When YAu2Sn [Fm-3m] is calculated with GGA-PBEsol, the K<sub>0</sub> is 104 GPa.

When antifluorite rubidium telluride [Fm-3m] is calculated with PET-OMAD-S (machine-learned potential), the K<sub>0</sub> is 12 GPa.

When HfNbB<sub>4</sub> [Pmmm] is calculated with PET-OMAD-S (machine-learned potential), the K<sub>0</sub> is 248 GPa.

When LaMo<sub>2</sub>B<sub>2</sub> [I4/mmm] is calculated with PET-OMat-S (machine-learned potential), the K<sub>0</sub> is 98 GPa.

When sodium plumbite [I4/mmm] is calculated with SevenNet-l3i5 (machine-learned potential), the K<sub>0</sub> is 30 GPa.

When TiAlN<sub>2</sub> [P-4m2] is calculated with MACE-MPA-0 (machine-learned potential), the K<sub>0</sub> is 183 GPa.

When B1 calcium telluride is calculated with GGA-PBEsol, the K<sub>0</sub> is 41 GPa. Experiment gives it a bulk modulus of 42 GPa (powder).

We ran PET-OMAD-S (machine-learned potential) on rock-salt strontium telluride [Fm-3m] and found that its K<sub>0</sub> is 32 GPa. As measured, it has a bulk modulus of 39.5 GPa (powder).

We ran GGA-PBEsol on SrGaGeH [P3m1] (+3% biaxial strain in the (0001) plane) and found that its K<sub>0</sub> is 41 GPa.

We ran r²SCAN on cubic zirconium trialuminide and found that its K<sub>0</sub> is 111 GPa.

We ran GGA-PBEsol on stishovite (SiO2) [P42/mnm] and found that its K<sub>0</sub> is 293 GPa. Measurements on it find a bulk modulus of 288 GPa (stishovite, isothermal, based on K' = 6).

When TiMoCu<sub>2</sub> [Pmmm] is calculated with r²SCAN, the K<sub>0</sub> is 174 GPa.